- Li2Ge2S5 (Pmm2): r2SCAN+D4 theoretical energy gap 1.50 eV
- T1-pentamolybdenum trisilicide: DFT (PBEsol) theoretical energy gap 0.00 eV; vs expt.: band gap 0 eV (metallic, no gap)
- SiTe2O8 (P21, monoclinic): hybrid DFT (HSE06) theoretical energy gap 3.24 eV
- Ca2Pb (dicalcium plumbide) (Pnma, orthorhombic): hybrid DFT (HSE06) theoretical energy gap 0.43 eV; vs expt.: band gap 0.45 eV (approximate)
- BaLa2ZnS5 (I4/mcm, tetragonal): hybrid DFT (HSE06) theoretical energy gap 2.33 eV
- Y3Ag2AuTe6 (P31m, trigonal): hybrid DFT (HSE06) theoretical energy gap 1.66 eV
- In2Ga3O6N (Pmma, orthorhombic): hybrid DFT (HSE06) theoretical energy gap 2.50 eV
- ScGeSbTe4 (Pnma): hybrid DFT (HSE06) theoretical energy gap 0.53 eV
- VOF (vanadium(III) oxyfluoride) (P21/m, monoclinic): r2SCAN+U+rVV10 theoretical energy gap 1.29 eV
- CdInPS (R3m, rhombohedral): hybrid DFT (HSE06) theoretical energy gap 1.58 eV
- CuAu3Ga2Al2Te8 (P-4): hybrid DFT (HSE06) theoretical energy gap 0.93 eV
- Cu2AuVSe4 (P-42m, tetragonal): DFT (r2SCAN) theoretical energy gap 0.70 eV
- AgGa2Si2AsP4 (C2, monoclinic): hybrid DFT (HSE06) theoretical energy gap 1.72 eV
- CuCr5S8 (F-43m): DFT (r2SCAN) theoretical energy gap 0.00 eV
- SiO2 (silicon(IV) oxide) (P21, monoclinic): hybrid DFT (HSE06) theoretical energy gap 1.65 eV; vs expt.: SiO2 (amorphous, fused silica): band gap 9.0 eV (298 K)
- Ir4Ge3As2Se3 (P1, triclinic): r2SCAN+rVV10 theoretical energy gap 1.00 eV
- AsP (R3m, rhombohedral): hybrid DFT (HSE06) theoretical energy gap 0.00 eV; vs expt.: P0.5As0.5 (alloy, Cmce): band gap 0.26 eV (absorption edge from polarised infrared reflection)
- MgAl2Te4 (I-42m): hybrid DFT (HSE06) theoretical energy gap 2.28 eV
- IrPS (Pmn21): hybrid DFT (HSE06) theoretical energy gap 1.95 eV
- SiSe (silicon monoselenide) (Cmc21, orthorhombic): hybrid DFT (HSE06) theoretical energy gap 1.02 eV
- In2S3 (diindium trisulfide) (Cm, monoclinic): DFT (r2SCAN) theoretical energy gap 1.66 eV; vs expt.: In2S3 (I41/amd): band gap 2.1 eV
- LiBiSe2 (P3m1, trigonal): hybrid DFT (HSE06) theoretical energy gap 1.86 eV
- BaZrTeO6 (P312, trigonal): PBE0 theoretical energy gap 5.22 eV
- CaTiV2O8 (P21/m): DFT (r2SCAN) theoretical energy gap 2.22 eV